* CrNa₅F₈ in R-3m: PBE+U unit-cell parameter a 6.566 Å, c 16.69 Å
* MoTaS₄ in P-6m2: r2SCAN+D3(BJ)-ATM (remark: without LO-TO splitting) highest-frequency Γ mode without LO–TO splitting 454 cm⁻¹
* rock-salt zirconium nitride in Fm-3m, +4.5% equibiaxial strain in (110), other strain components zero: r²SCAN near-Fermi-level density of states (DOS, window half-width ≈ 0.2 eV) 0.352 states/eV per atom, mean Fermi speed 9.593 10⁵ m/s, E(ε) − E(0) 84.73 meV per atom, average in-plane stress (tensile positive) 22.47 GPa
* CrTiNbN3 in P3m1: optB88-vdW net magnetization 0.38 μ_B/atom
* WC-type molybdenum phosphide, +1.2% [11-20] uniaxial strain: r²SCAN calculated bandgap 0.00 eV; vs measured: unstrained MoP (P-6m2): band gap = 0 eV (a metal, no gap)
* PbI₂ (lead iodide), 2D sheet, biaxial in-plane strain ε = +2%: GGA-PBEsol calculated bandgap 2.38 eV
* Cs2SnI6 in Fm-3m, +1% biaxial strain in the (110) plane, other dimensions held: r2SCAN+D3(BJ)-ATM E(ε) − E(0) 0.768 meV per atom, average in-plane stress (tensile positive) 0.267 GPa
* hexagonal cadmium selenide, -1% [0001] uniaxial strain: GGA-PBE (remark: without LO-TO splitting) highest-frequency Γ mode without LO–TO splitting 176 cm⁻¹
* CoSn₂ (cobalt distannide) in I4/mcm: r²SCAN volume 18.0 Å3/atom; vs measured: volume = 18.42 Å³/atom (diffraction)
* FeB in Pnma, +2.4% uniaxial strain along [010]: GGA-PBEsol largest B–ligand distance in the first coordination shell 1.821 Å, average lateral strain -1.025 %
* TiBi₂SrO₆ in R32: LAK electron effective mass 0.98 m_0
* Li₃SbO₄ (lithium orthoantimonate) in I4/mmm, +2.4% biaxial strain parallel to (001): vdW-DF-cx E(ε) − E(0) 9.301 meV per atom, average in-plane stress (tensile positive) 6.143 GPa
* RbCOF₃ (rubidium trifluoromethoxide) in P2₁/c: GGA-PBEsol volume 15.8 Å3/atom
* Sn₃TiSe₈ in C2/m, +2% biaxial strain parallel to (100): DFT-LDA calculated bandgap 0.00 eV
* AlGaN₂ in Cm: GGA-PBEsol m_h* (harmonic average over directions) 0.598 m_0
* Rh2O3(II)-type indium oxide: rSCAN calculated bandgap 1.54 eV; vs measured: In2O3 (Ia-3): band gap = 2.8 eV (indirect)
* Na₄AsBr in I4/mmm: GGA-PBE (remark: without LO-TO splitting) highest-frequency Γ mode without LO–TO splitting 194 cm⁻¹
* HfSi₃O₈ in C2/m, constrained to the GeSi₃O₈ lattice: GLLB-SC calculated bandgap 6.76 eV
* VTaH in Cm: GGA-PBEsol volume 11.1 Å3/atom
* InAlAsSb in Pmm2, +0.5% biaxial strain in the (001) plane: GGA-PBE unit-cell parameter a 4.367 Å, lattice parameter b 4.409 Å, c 6.153 Å, crystal density 4.745 g cm⁻³, avg. NN distance r_NN 2.618 Å, shortest Al nearest-neighbour distance 2.551 Å
* SnSiO₄ in Cc, -1.5% strain along [100], no Poisson relaxation: HSE06@PBE calculated bandgap 4.55 eV
* C40 molybdenum disilicide, +0.8% [1-100] uniaxial strain: PET-OMAD-S (machine-learned potential) (remark: without LO-TO splitting) highest-frequency Γ mode without LO–TO splitting 404 cm⁻¹; vs measured: unstrained MoSi2 (I4/mmm): highest zone-centre phonon = 440 cm⁻¹ (Raman scattering)
* Fe4Co3Ni in P4/mmm: GGA-PBEsol calculated bandgap 0.00 eV
* Ga5AlN5P in P3m1, +2.25% shear strain between [1-100] and [11-20]: MACE-MPA-0 (machine-learned potential) E(ε) − E(0) 1.503 meV per atom, τ 1.683 GPa